Calculated properties

crystal & symmetry & system & theory & remark & result & observed \\
\hline
Pb2CrSbO6 & C2/m & - & optPBE-vdW & doubtful & orientationally averaged effective hole mass (harmonic average) 1.889 mₑ & - \\
orthorhombic NiP$_{2}$ & Pnnm & - & DFT-r2SCAN & - & volume 13.7 Å^3/atom & NiP2 (C2/c): volume 14.59 Å³/atom (diffraction) \\
rhombohedral PtNiSi$_{4}$ & R$\bar{3}$m & - & PET-OMat-S (machine-learned potential) & - & ΔE$_{f}$ -0.36 eV/atom & - \\
rhombohedral KNbO$_{3}$ & R3m & under +1.5% shear between [11$\bar{2}$0] and [1$\bar{1}$00] & DFT-HSE06 & - & calculated band gap E$_{g}$ 3.79 eV & - \\